We ran hybrid DFT (HSE06) on Ba$_{4}$Nb$_{6}$O$_{19}$ in I23, No. 197 and found that its computed band-gap energy is 2.54 eV.
When Cu$_{3}$PSe$_{4}$ in Pmn2$_{1}$, No. 31 is calculated with DD-r2SCANH with spin-orbit coupling, the computed band-gap energy is 0.77 eV. As measured, it has a band gap of 1.35 eV (optical band gap).